Computed values

| Crystal | Symmetry | Method | Atomic volume [A^3/atom] | measured |
|---|---|---|---|---|
| Ag$_{2}$HgI$_{4}$ (silver tetraiodomercurate) | P2$_{1}$, #4 | DFT (r2SCAN) | 39 | Ag2HgI4 (I-4): volume 36.01 Å³/atom (diffraction) |